{"formula": "hexagonal LaNi₂Rh₃", "sg": "#191", "xc": "phonons alone in r2SCAN, at 300 K", "mean free path of electrons at 300 K in r2SCAN, with any correction for spin-orbit coupling [nm]": 3.8, "phonon-limited resistivity at 300 K in r2SCAN, with any correction for spin-orbit coupling [μΩ cm]": 25.18}
{"formula": "YAuIn", "sg": "P-62m", "xc": "the Boltzmann equation for a metal (on r2SCAN's electron-phonon coupling, with PBEsol's spin-orbit correction)", "mean free path of electrons at 300 K in r2SCAN, with any correction for spin-orbit coupling [nm]": 6.9, "phonon-limited resistivity at 300 K in r2SCAN, with any correction for spin-orbit coupling [μΩ cm]": 41.14, "resistivity at 300 K of a square wire 8 nm wide in r2SCAN, with any correction for spin-orbit coupling [μΩ cm]": 21.2, "Drude lifetime of the electrons at 300 K [fs]": 11.1, "ratio of the highest to the lowest resistivity by direction in r2SCAN, with any correction for spin-orbit coupling": 7.69, "phonon-limited resistivity at 300 K along the best direction in r2SCAN, with any correction for spin-orbit coupling [μΩ cm]": 17.28}
{"formula": "Hf4CN3", "sg": "R-3m", "xc": "the Boltzmann equation for a metal (on r2SCAN's electron-phonon coupling, with PBEsol's spin-orbit correction)", "mean free path of electrons at 300 K in r2SCAN, with any correction for spin-orbit coupling [nm]": 6.0, "phonon-limited resistivity at 300 K in r2SCAN, with any correction for spin-orbit coupling [μΩ cm]": 16.43, "resistivity at 300 K of a square wire 8 nm wide in r2SCAN, with any correction for spin-orbit coupling [μΩ cm]": 25.4, "Drude lifetime of the electrons at 300 K in r2SCAN, with any correction for spin-orbit coupling [fs]": 5.5, "ratio of the highest to the lowest resistivity by direction": 1.30, "phonon-limited resistivity at 300 K along the best direction [μΩ cm]": 15.16}
{"formula": "anti-CdI2-type dititanium oxide", "xc": "phonons alone in r2SCAN, at 300 K", "mean free path of electrons at 300 K in r2SCAN, with any correction for spin-orbit coupling [nm]": 8.4, "phonon-limited resistivity at 300 K in r2SCAN, with any correction for spin-orbit coupling [μΩ cm]": 19.49}
{"formula": "monoclinic Sc₂TaC₂", "sg": "#15", "xc": "the Boltzmann equation for a metal (on r2SCAN's electron-phonon coupling, with PBEsol's spin-orbit correction)", "mean free path of electrons at 300 K in r2SCAN, with any correction for spin-orbit coupling [nm]": 9.2, "phonon-limited resistivity at 300 K in r2SCAN, with any correction for spin-orbit coupling [μΩ cm]": 28.78, "resistivity at 300 K of a square wire 8 nm wide in r2SCAN, with any correction for spin-orbit coupling [μΩ cm]": 54.9, "Drude lifetime of the electrons at 300 K in r2SCAN, with any correction for spin-orbit coupling [fs]": 23.0, "ratio of the highest to the lowest resistivity by direction in r2SCAN, with any correction for spin-orbit coupling": 2.37, "phonon-limited resistivity at 300 K along the best direction in r2SCAN, with any correction for spin-orbit coupling [μΩ cm]": 19.43}
{"formula": "Tm5Al2O2", "sg": "Imma", "xc": "phonons alone in r2SCAN, at 300 K", "mean free path of electrons at 300 K in r2SCAN, with any correction for spin-orbit coupling [nm]": 3.4, "phonon-limited resistivity at 300 K [μΩ cm]": 100.35}
{"formula": "ScAg2In4", "sg": "P4/mmm", "xc": "phonons alone in r2SCAN, at 300 K", "mean free path of electrons at 300 K in r2SCAN, with any correction for spin-orbit coupling [nm]": 10.6, "phonon-limited resistivity at 300 K in r2SCAN, with any correction for spin-orbit coupling [μΩ cm]": 16.92}
{"formula": "monoclinic Pr₆Ni₂N", "sg": "#14", "xc": "phonons alone in r2SCAN, at 300 K", "mean free path of electrons at 300 K in r2SCAN, with any correction for spin-orbit coupling [nm]": 1.6, "phonon-limited resistivity at 300 K [μΩ cm]": 250.07}
{"formula": "Nb2Sn", "sg": "I4/mmm", "xc": "the Boltzmann equation for a metal (on r2SCAN's electron-phonon coupling, with PBEsol's spin-orbit correction)", "mean free path of electrons at 300 K in r2SCAN, with any correction for spin-orbit coupling [nm]": 8.2, "phonon-limited resistivity at 300 K in r2SCAN, with any correction for spin-orbit coupling [μΩ cm]": 23.24, "resistivity at 300 K of a square wire 8 nm wide in r2SCAN, with any correction for spin-orbit coupling [μΩ cm]": 33.7, "Drude lifetime of the electrons at 300 K in r2SCAN, with any correction for spin-orbit coupling [fs]": 13.6, "ratio of the highest to the lowest resistivity by direction": 1.23, "phonon-limited resistivity at 300 K along the best direction [μΩ cm]": 20.33}
{"formula": "CrB-type ThRu", "xc": "the Boltzmann equation for a metal (on r2SCAN's electron-phonon coupling, with PBEsol's spin-orbit correction)", "mean free path of electrons at 300 K in r2SCAN, with any correction for spin-orbit coupling [nm]": 4.5, "phonon-limited resistivity at 300 K in r2SCAN, with any correction for spin-orbit coupling [μΩ cm]": 41.41, "resistivity at 300 K of a square wire 8 nm wide in r2SCAN, with any correction for spin-orbit coupling [μΩ cm]": 45.6, "Drude lifetime of the electrons at 300 K [fs]": 8.94, "ratio of the highest to the lowest resistivity by direction in r2SCAN, with any correction for spin-orbit coupling": 3.60, "phonon-limited resistivity at 300 K along the best direction in r2SCAN, with any correction for spin-orbit coupling [μΩ cm]": 30.93}
{"formula": "tetragonal LaPt₃Si", "sg": "#99", "xc": "the Boltzmann equation for a metal (on r2SCAN's electron-phonon coupling, with PBEsol's spin-orbit correction)", "mean free path of electrons at 300 K in r2SCAN, with any correction for spin-orbit coupling [nm]": 4.9, "phonon-limited resistivity at 300 K [μΩ cm]": 36.30, "resistivity at 300 K of a square wire 8 nm wide in r2SCAN, with any correction for spin-orbit coupling [μΩ cm]": 36.2, "Drude lifetime of the electrons at 300 K in r2SCAN, with any correction for spin-orbit coupling [fs]": 8.0, "ratio of the highest to the lowest resistivity by direction in r2SCAN, with any correction for spin-orbit coupling": 1.72, "phonon-limited resistivity at 300 K along the best direction in r2SCAN, with any correction for spin-orbit coupling [μΩ cm]": 26.16, "lab value": "resistivity = 57.3 μΩ cm (polycrystal, 295 K)"}
{"formula": "rhombohedral Y₅Ti₃N₈", "sg": "#166", "xc": "phonons alone in r2SCAN, at 300 K", "mean free path of electrons at 300 K in r2SCAN, with any correction for spin-orbit coupling [nm]": 3.5, "phonon-limited resistivity at 300 K in r2SCAN, with any correction for spin-orbit coupling [μΩ cm]": 41.46}
{"formula": "tetragonal Ca₅Ni₂Sb", "sg": "#140", "xc": "the Boltzmann equation for a metal (on r2SCAN's electron-phonon coupling, with PBEsol's spin-orbit correction)", "mean free path of electrons at 300 K in r2SCAN, with any correction for spin-orbit coupling [nm]": 5.9, "phonon-limited resistivity at 300 K in r2SCAN, with any correction for spin-orbit coupling [μΩ cm]": 62.71, "resistivity at 300 K of a square wire 8 nm wide in r2SCAN, with any correction for spin-orbit coupling [μΩ cm]": 80.6, "Drude lifetime of the electrons at 300 K [fs]": 17.4, "ratio of the highest to the lowest resistivity by direction in r2SCAN, with any correction for spin-orbit coupling": 3.65, "phonon-limited resistivity at 300 K along the best direction in r2SCAN, with any correction for spin-orbit coupling [μΩ cm]": 47.53}
{"formula": "hexagonal Hf₂CdN", "sg": "#194", "xc": "the Boltzmann equation for a metal (on r2SCAN's electron-phonon coupling, with PBEsol's spin-orbit correction)", "mean free path of electrons at 300 K in r2SCAN, with any correction for spin-orbit coupling [nm]": 7.6, "phonon-limited resistivity at 300 K [μΩ cm]": 24.91, "resistivity at 300 K of a square wire 8 nm wide in r2SCAN, with any correction for spin-orbit coupling [μΩ cm]": 35.1, "Drude lifetime of the electrons at 300 K in r2SCAN, with any correction for spin-orbit coupling [fs]": 12.3, "ratio of the highest to the lowest resistivity by direction in r2SCAN, with any correction for spin-orbit coupling": 2.03, "phonon-limited resistivity at 300 K along the best direction in r2SCAN, with any correction for spin-orbit coupling [μΩ cm]": 20.69}
{"formula": "orthorhombic Ti₄AgIn", "sg": "#65", "xc": "phonons alone in r2SCAN, at 300 K", "mean free path of electrons at 300 K in r2SCAN, with any correction for spin-orbit coupling [nm]": 6.8, "phonon-limited resistivity at 300 K [μΩ cm]": 35.05}
{"formula": "B27 hafnium monoboride", "xc": "the Boltzmann equation for a metal (on r2SCAN's electron-phonon coupling, with PBEsol's spin-orbit correction)", "mean free path of electrons at 300 K in r2SCAN, with any correction for spin-orbit coupling [nm]": 7.0, "phonon-limited resistivity at 300 K in r2SCAN, with any correction for spin-orbit coupling [μΩ cm]": 17.77, "resistivity at 300 K of a square wire 8 nm wide in r2SCAN, with any correction for spin-orbit coupling [μΩ cm]": 17.0, "Drude lifetime of the electrons at 300 K in r2SCAN, with any correction for spin-orbit coupling [fs]": 11.9, "ratio of the highest to the lowest resistivity by direction": 2.34, "phonon-limited resistivity at 300 K along the best direction [μΩ cm]": 11.10}
{"formula": "tetragonal NbCuSi", "sg": "#129", "xc": "phonons alone in r2SCAN, at 300 K", "mean free path of electrons at 300 K in r2SCAN, with any correction for spin-orbit coupling [nm]": 24.5, "phonon-limited resistivity at 300 K in r2SCAN, with any correction for spin-orbit coupling [μΩ cm]": 19.69}
{"formula": "In4SbSe3", "sg": "I4/mmm", "xc": "the Boltzmann equation for a metal (on r2SCAN's electron-phonon coupling, with PBEsol's spin-orbit correction)", "mean free path of electrons at 300 K in r2SCAN, with any correction for spin-orbit coupling [nm]": 5.0, "phonon-limited resistivity at 300 K in r2SCAN, with any correction for spin-orbit coupling [μΩ cm]": 34.15, "resistivity at 300 K of a square wire 8 nm wide in r2SCAN, with any correction for spin-orbit coupling [μΩ cm]": 49.9, "Drude lifetime of the electrons at 300 K in r2SCAN, with any correction for spin-orbit coupling [fs]": 4.9, "ratio of the highest to the lowest resistivity by direction": 1.06, "phonon-limited resistivity at 300 K along the best direction [μΩ cm]": 33.55}
{"formula": "ScNi2In", "sg": "Fm-3m", "xc": "phonons alone in r2SCAN, at 300 K", "mean free path of electrons at 300 K in r2SCAN, with any correction for spin-orbit coupling [nm]": 7.0, "phonon-limited resistivity at 300 K [μΩ cm]": 14.40}
{"formula": "orthorhombic zirconium digermanide", "sg": "#63", "xc": "phonons alone in r2SCAN, at 300 K", "mean free path of electrons at 300 K in r2SCAN, with any correction for spin-orbit coupling [nm]": 10.4, "phonon-limited resistivity at 300 K [μΩ cm]": 26.77, "lab value": "resistivity = 410 μΩ cm (298 K)"}
{"formula": "hexagonal SrAu₄Zn₆", "sg": "#187", "xc": "the Boltzmann equation for a metal (on r2SCAN's electron-phonon coupling, with PBEsol's spin-orbit correction)", "mean free path of electrons at 300 K in r2SCAN, with any correction for spin-orbit coupling [nm]": 6.1, "phonon-limited resistivity at 300 K [μΩ cm]": 24.05, "resistivity at 300 K of a square wire 8 nm wide in r2SCAN, with any correction for spin-orbit coupling [μΩ cm]": 23.6, "Drude lifetime of the electrons at 300 K in r2SCAN, with any correction for spin-orbit coupling [fs]": 7.4, "ratio of the highest to the lowest resistivity by direction in r2SCAN, with any correction for spin-orbit coupling": 2.15, "phonon-limited resistivity at 300 K along the best direction in r2SCAN, with any correction for spin-orbit coupling [μΩ cm]": 15.49}
{"formula": "Ti5Rh6Cu", "sg": "Immm", "xc": "phonons alone in r2SCAN, at 300 K", "mean free path of electrons at 300 K in r2SCAN, with any correction for spin-orbit coupling [nm]": 2.2, "phonon-limited resistivity at 300 K [μΩ cm]": 92.84}
{"formula": "rhombohedral Li₃Sc₅S₈", "sg": "#166", "xc": "phonons alone in r2SCAN, at 300 K", "mean free path of electrons at 300 K in r2SCAN, with any correction for spin-orbit coupling [nm]": 8.6, "phonon-limited resistivity at 300 K [μΩ cm]": 28.87}
{"formula": "trigonal Ti₄Al₂CO", "sg": "#164", "xc": "phonons alone in r2SCAN, at 300 K", "mean free path of electrons at 300 K in r2SCAN, with any correction for spin-orbit coupling [nm]": 7.9, "phonon-limited resistivity at 300 K in r2SCAN, with any correction for spin-orbit coupling [μΩ cm]": 37.02}